Simulation summary

Mg4HgS2Te3 (Cm) | HSE06 hybrid DFT | mean atomic volume: 29.3 Å³ per atom
monoclinic AlNbO₄, ε_[010] = +0.75%, uniaxial | HSE06 hybrid DFT | mean atomic volume: 11.7 Å³ per atom
Y₂H₂BrI₃ (P-3m1, trigonal), ordered P-3m1 structure with 20% unlike-atom pairs | r2SCAN+D3(BJ) | mean atomic volume: 25.5 Å³ per atom
C₃H₂₀N₄Se₁₀ (Fmm2, orthorhombic) | PET-OMAD-S+D3(BJ) (machine-learned potential) | mean atomic volume: 14.2 Å³ per atom
Ni2AgCu6Sn3 (Imm2), at 5 GPa | SevenNet-0 (machine-learned potential) | mean atomic volume: 14.0 Å³ per atom
NiAlAsSe (R3m) | BEEF-vdW | mean atomic volume: 21.5 Å³ per atom
BaGa₂B₂O₇ (Cmcm, orthorhombic), (001) plane strained biaxially by -4.5% | DFT (PBEsol) | mean atomic volume: 11.6 Å³ per atom [lab value: unstrained BaGa2B2O7 (Cmcm): volume = 12.36 Å³/atom (diffraction)]
Mo₂V₂C₃ (R3m, rhombohedral), pressurized to 16 GPa | r2SCAN meta-GGA | mean atomic volume: 10.0 Å³ per atom
Ta₃W₂Mo₄ (P-3m1, trigonal) | r2SCAN meta-GGA | mean atomic volume: 16.3 Å³ per atom
SnGe₄Se₅ (C2/m, monoclinic), ε_[100] = -1%, uniaxial | r2SCAN meta-GGA | mean atomic volume: 23.1 Å³ per atom
Rb₂Au₆SnPb (R3m, rhombohedral) | PET-OMat-S (machine-learned potential) | mean atomic volume: 30.3 Å³ per atom
Mn₃Sn (P6₃/mmc, hexagonal), pressurized to 6 GPa | rVV10 | mean atomic volume: 13.5 Å³ per atom
HgTe (P6₃/mmc, hexagonal) | optB86b-vdW | mean atomic volume: 35.0 Å³ per atom [lab value: HgTe (F-43m): volume = 34.01 Å³/atom (diffraction)]
Ti₂TaFe (P4/mmm, tetragonal) | MACE-MPA-0 (machine-learned potential) | mean atomic volume: 15.3 Å³ per atom
C₄H₄As₈ (P2₁/c, monoclinic), pressurized to 2 GPa | r2SCAN+D3(BJ) | mean atomic volume: 15.9 Å³ per atom
HfSe₃ (P2₁/m, monoclinic), ε_[100] = +1%, uniaxial | rev-vdW-DF2 | mean atomic volume: 23.6 Å³ per atom
AsIn₂AlO₆ (R3, rhombohedral) | DFT (PBEsol) | mean atomic volume: 11.7 Å³ per atom
ZrTaMo₆ (Amm2, orthorhombic) | r2SCAN+SOC | mean atomic volume: 16.5 Å³ per atom
Pb₂SnSiSb₄ (I-4, tetragonal), pressurized to 4.5 GPa | DFT (PBEsol) | mean atomic volume: 25.6 Å³ per atom
Ta₂IrAl₃ (P6₃/mmc, hexagonal) | mBEEF | mean atomic volume: 14.9 Å³ per atom
FeRu₅Sn₆ (C2/m, monoclinic) | DFT (PBEsol) | mean atomic volume: 19.1 Å³ per atom
CTe₂ (P4₂/mnm, tetragonal) | r2SCAN+D3(BJ) | mean atomic volume: 36.5 Å³ per atom
Li3SbS4 (I4/mmm) | WC | mean atomic volume: 17.7 Å³ per atom
SmZn2Ge2 (I4/mmm) | PET-OMat-S (machine-learned potential) (remark: doubtful: it relaxed to a cell whose proportions differ from the given one's by over 8%) | mean atomic volume: 19.5 Å³ per atom
H4SnNCl3 (R3) | LAK | mean atomic volume: 20.1 Å³ per atom
Pd₂Sn₃ (P6₃/mmc, hexagonal) | rMS-RPBEl | mean atomic volume: 21.4 Å³ per atom
Cu₃Co (Immm, orthorhombic) | DFT (PBEsol) | mean atomic volume: 11.2 Å³ per atom
Fe₂AsTe (P6₃/mmc, hexagonal) | DFT (PBEsol) | mean atomic volume: 15.0 Å³ per atom
Ba₃As₂S₈ (P-3m1, trigonal) | PET-MAD-S 1.6+D3(BJ) (machine-learned potential) | mean atomic volume: 26.4 Å³ per atom
Ba₂ZnAsBi (Cmc2₁, orthorhombic) | DFT (PBEsol) | mean atomic volume: 33.3 Å³ per atom
Sc₄Mn₂Fe₂Si₃Ge (Pm, monoclinic), (010) plane strained biaxially by -3% | r2SCAN meta-GGA | mean atomic volume: 15.8 Å³ per atom
CaZn₂O₃ (I-4m2, tetragonal) | r2SCAN meta-GGA | mean atomic volume: 13.5 Å³ per atom